Task: estimate the rev-vdW-DF2 result for Hf3N2O3 [Cmcm, #63] (+2.25% uniaxial strain along [001], other dimensions held).
Answer: hole mass (harmonic mean over directions) 0.989 m_e

Q: What does HSE06@PBE give for Li2SrSiO4 (lithium strontium orthosilicate) [P3121, #152] (at 10 GPa)?
A: The theoretical smallest direct gap is 7.129 eV.

Task: estimate the WC result for Ba2SrTi3O9 [P-3m1] (remark: doubtful: it includes the strain energy of another functional's geometry).
Answer: formation energy -3.22 eV/atom

Q: What does DFT (LDA) give for 1T-tin(IV) selenide [P-3m1, #164]?
A: The volume is 24.4 Å³/atom.
When it is measured, the volume is 25.74 Å³/atom (diffraction).